Q: What does LDA give for a (110) surface slab of InSb (indium antimonide) (with a thickness of about 9 Å)?
A: The ionization energy is 4.74 eV.

Task: estimate the r²SCAN result for a sheet of Pb4Se3S.
Answer: ionization energy 4.58 eV

Q: What does HSE06@PBE give for a (1 0 0)-oriented surface of GaPO4 (gallium phosphate) (space group I-4) (4.9 Å thick film)?
A: The ionization energy is 9.57 eV.

Task: estimate the AM05 result for ScZn2Te3H (11-20) (space group P-6m2) (9.7 Å thick film).
Answer: ionization energy 4.66 eV

Q: What does HSE03 give for a 2D sheet of TaNbWSe4S2 (remark: doubtful)?
A: The ionization energy is 5.85 eV.

Q: What does PBE+D3(BJ) give for a 2D sheet of In3GaTe2Se2 (space group Cm) (2L) (remark: doubtful)?
A: The ionization energy is 5.29 eV.

Task: estimate the GGA-PBEsol result for a (110) surface slab of Si2N2O (disilicon dinitride oxide) (around 9 angstroms thick, outermost nitrogen swapped out for phosphorus).
Answer: ionization energy 5.82 eV

Task: estimate the LDA result for ordered Sn0.5Ge0.5O2 (1 0 0) (space group P-42_1m) (9.3 Å thick film).
Answer: ionization energy 8.22 eV

Q: What does HSE06@PBE give for a 2D sheet of GeP (germanium phosphide)?
A: The ionization energy is 6.05 eV.

Q: What does PBE+D3(BJ) give for a sheet of BiSbTe3 (space group R3m) (2 layers) (remark: doubtful)?
A: The ionization energy is 4.86 eV.

Task: estimate the GGA-PBEsol result for ordered Sn0.25Ge0.75 (11-20) (space group R3m) (hydrogen-terminated film, 4.2 Å thick).
Answer: ionization energy 4.90 eV

Q: What does revTPSS give for In5P2As2Sb (1 0 0) (space group I-4m2) (6.4 Å thick film)?
A: The ionization energy is 4.68 eV.

Task: estimate the LDA result for anti-CdCl2-type cesium oxide (11-20) (4.1 Å thick film).
Answer: ionization energy 2.38 eV

Task: estimate the GGA-PBEsol result for the (010) surface of YSc2In2N5 (space group Immm) (9.3 Å film).
Answer: ionization energy 3.99 eV

Task: estimate the LDA result for a sheet of WS2 (space group P63/mmc) (1 layer).
Answer: ionization energy 5.90 eV
Measurements on WS2 (R3m) find an ionisation energy of 5.74 eV (film, 1 layer).

Q: What does GGA-PBEsol give for the (11-20) surface of Ga3PAsSb (space group P3m1) (8.1 Å film)?
A: The ionization energy is 4.88 eV.

Task: estimate the r2SCAN+D4 result for a sheet of gamma-GaSe (space group R3m) (2 layers).
Answer: ionization energy 5.70 eV
When GaSe (phase not stated) is measured, the ionisation energy is 5.4 eV.

Task: estimate the GGA-PBEsol result for a (0 0 1)-oriented surface of Si (silicon) (hydrogen-terminated film, 9.5 Å thick).
Answer: ionization energy 5.06 eV

Task: estimate the GGA-PBEsol result for Ba3ZnP2S (1 1 0) (space group P4/mmm) (13.2 Å thick film).
Answer: ionization energy 2.82 eV

Task: estimate the rev-vdW-DF2 result for a 2D sheet of GeBiSbTe4 (space group Pm) (1L nanosheet) (remark: doubtful).
Answer: ionization energy 4.77 eV

Q: What does PBE+rVV10L give for ordered PbS0.5Se0.5 (11-20) (space group R-3m) (4.2 Å thick film)?
A: The ionization energy is 4.78 eV.

Task: estimate the PBEsol+D3(BJ) result for MgCdSTe (11-20) (space group P3m1) (6.5 Å thick film).
Answer: ionization energy 5.86 eV

Task: estimate the GGA-PBEsol result for the (100) surface of Pb3CdTe4 (space group C2/m) (7.3 Å film).
Answer: ionization energy 4.23 eV

Task: estimate the PW91 result for wurtzite magnesium oxide (11-20) (space group P6_3mc) (16.5 Å thick film).
Answer: ionization energy 5.66 eV
As measured, MgO (Fm-3m) has an ionisation energy of 6.7 eV (MIES).